Calculated properties

According to PBEsol, orthorhombic AlLiP3Ta [#40] (remark: doubtful: the average over energy may be far from the value at the Fermi level itself, and can even change the other way) has a DOS near EF (about ±0.4 eV) of 0.294 states/eV per atom.
At the MACE-MPA-0 (machine-learned potential) level, tetragonal O4SiZr [#115] shows a volume of 10.6 Å3/atom. As measured, O4SiZr (I41/amd) has a volume of 10.88 Å³/atom (diffraction).
At the PBEsol level, trigonal InNSbTl [#156] shows a softest optical mode frequency at q = 0 (negative if unstable) of 27.46 cm-1.
According to GLLB-SC, rhombohedral Al2O3 [#160] (-1.2% uniaxial deformation along [0001]) has a theoretical band gap of 7.34 eV. Measurements on unstrained Al2O3 (α, R-3c) find a band gap of 8.8 eV (300 K).